Computed values

[r2SCAN meta-GGA] MgInGaTe4 (I-4, no. 82): average volume per atom = 34.1 Å3/atom
[r2SCAN meta-GGA] LuPb2 (Cmcm, no. 63): average volume per atom = 27.4 Å3/atom [experiment: LuPb2 (I4/mmm): volume 30.03 Å³/atom (diffraction)]
[HSE06 hybrid DFT] AcFeO3 (Imma, no. 74): average volume per atom = 12.6 Å3/atom
[r2SCAN meta-GGA] KNaSi2O5 (P21): average volume per atom = 14.6 Å3/atom [experiment: KNaSi2O5 (P21/c): volume 14.52 Å³/atom (diffraction)]